DFT results

## GeSi3C in R3m
GFN1-xTB (tight binding) results
volume: 18.3 Å3/atom

## SnO₂, two-dimensional (2D) nanosheet, +2% in-plane uniaxial strain perpendicular to the shortest lattice vector, other dimensions fixed
PBEsol results
CBM effective mass: 0.35 m0

## Ba₂InNbO₆ in P4/mmm, biaxially strained by +3% in the (001) plane
HSE06@PBE results
calculated E_g: 2.03 eV

## HFeO2 in P-1
PBEsol results
longest H bond length in the first coordination shell: 1.210 Å

## WReO₆ in P4/mmm, under 9 GPa pressure
PET-MAD-S 1.6 (machine-learned potential) results
volume: 12.9 Å3/atom

## Sr₂TiRuO₆ in P4/mmm, biaxially strained by +3.6% in the (100) plane
r²SCAN results
c: 8.149 Å
crystallographic density D_x: 5.467 g/cm^3
mean nearest-neighbour distance: 2.136 Å
distance from strontium to the closest atom in its first coordination shell: 2.785 Å
longest Sr bond length in the first coordination shell: 2.896 Å
relative change in the (100) interplanar spacing: -1.721 %

## O1-NiO₂
LDA (VWN) results
remark: doubtful: it includes the strain energy of another functional's geometry
structural energy difference relative to the R-3m form: -11.04 meV per atom

## half-Heusler ZrNiSn in F-43m, -2% biaxial strain in the (001) plane
PET-MAD-S 1.6 (machine-learned potential) results
volume: 18.5 Å3/atom
lab value: unstrained ZrNiSn (F-43m): volume 19.04 Å³/atom (diffraction)

## PtAu in R-3m, biaxially strained by +0.8% in the (0001) plane
PBE results
density of electronic states g(E) within roughly 0.2 eV on either side of the Fermi level: 0.611 states/eV per atom
average band velocity magnitude at E_F: 6.096 10⁵ m/s

## zinc blende CuBr, +2% axial strain in the [111] direction
PBEsol results
volume: 21.9 Å3/atom
lab value: unstrained CuBr (F-43m): volume 23.09 Å³/atom (diffraction)

## WSiC₂ in P3m1, P3m1 ordered phase, 12% dissimilar pairs
PBE results
remark: doubtful: it includes the strain energy of another functional's geometry
formation energy: 0.18 eV atom⁻¹

## wurtzite LiCl, biaxially strained by -1.6% in the (0001) plane
PBEsol results
volume: 19.8 Å3/atom
lab value: unstrained LiCl (Fm-3m): volume 17.00 Å³/atom (diffraction)

## MnFePtCo₉ in P3m1, biaxially strained by +1% in the (0001) plane
SevenNet-0 (machine-learned potential) results
volume: 11.5 Å3/atom

## Fe6Co6PtNi in P4mm, +3% uniaxial strain along [100], other dimensions held
PBE results
mean nearest-neighbour distance: 2.478 Å
distance from iron to the closest atom in its first coordination shell: 2.431 Å
longest Fe bond length in the first coordination shell: 2.519 Å

## ordered Co₂Ge₀.₅Sn₀.₅ in P-6m2
MACE-MPA-0 (machine-learned potential) results
G_VRH: 40.17 GPa
Young's modulus (Voigt–Reuss–Hill average): 112.3 GPa
c11: 273.6 GPa
c12: 196.3 GPa
c13: 97.96 GPa
c33: 315.3 GPa

## CsCl-type RuSi in Pm-3m, +3% biaxial strain in the (110) plane
PW91 results
volume: 13.2 Å3/atom

## Ba₂ZrSnSe₆ in P4/mmm
MACE-MPA-0 (machine-learned potential) results
frequency of the lowest Γ-point optical mode (negative values denote imaginary frequencies): -68.48 cm⁻¹

## ZnGaAlO₄ in R3m, strained +1.12% in shear between [11-20] and [1-100]
LDA results
calculated E_g: 1.94 eV

## PbTe in P6₃/mmc, biaxially strained by -1.5% in the (0001) plane
CHGNet 0.3.0 (machine-learned potential) results
volume: 35.1 Å3/atom
lab value: unstrained PbTe (Fm-3m): volume 33.61 Å³/atom (298 K, diffraction)

## MoCrSi₂ in P2₁
vdW-DF results
formation energy: -0.09 eV atom⁻¹

## HfZr2TiN2 in Amm2
PBEsol results
formation energy: -1.40 eV atom⁻¹

## Ge₂NF in Pmn2₁
HSE06@PBE results
calculated E_g: 1.12 eV

## ordered Ge₀.₂₅Si₀.₇₅ in C2/m, +1.5% axial strain in the [100] direction
GFN1-xTB (tight binding) results
volume: 22.7 Å3/atom

## AgAl3 in P4/mmm
PET-OMat-S (machine-learned potential) results
formation energy: -0.02 eV atom⁻¹

## ordered Ge₀.₅Sn₀.₅S₀.₅Se₁.₅, two-dimensional (2D) nanosheet
PBE results
mean nearest-neighbour distance: 2.571 Å
thickness d from the bottommost to the topmost atom: 3.177 Å
lattice parameter a: 3.710 Å
b: 6.429 Å
⟨d_NN⟩ (Ge site, 6-fold coordination): 2.573 Å

## Sn2GeSe6, sheet
LDA results
electron affinity: 5.52 eV

## FeNi₅ in P-3m1, +1.2% axial strain in the [0001] direction
PBE results
volume: 11.1 Å3/atom

## monoclinic HfO2 in P21/c, at 9 GPa
WC results
volume: 10.8 Å3/atom
lab value: HfO2 (P21/c) at ambient pressure: volume 11.53 Å³/atom (diffraction)

## ordered Ge₀.₅Si₅.₅C in R3m, +2.4% equibiaxial strain in (0001), other strain components zero
GFN1-xTB (tight binding) results
density of electronic states g(E) within roughly 0.4 eV on either side of the Fermi level: 0.111 states/eV per atom

## GaGe₂SbSe₅ in P3m1, lattice fixed to that of ScGe₂SbSe₅
HSE06 results
calculated E_g: 0.54 eV

## Li₂TaPO₆ in R3
PET-OMat-S (machine-learned potential) results
remark: without LO-TO splitting
ω_max(Γ): 904 cm⁻¹

## VSe₂, two-dimensional (2D) nanosheet
PW91 results
remark: doubtful
density of electronic states g(E) within roughly 0.2 eV on either side of the Fermi level: 0.470 states/eV per atom
largest on-site spin moment: 0.778 μ_B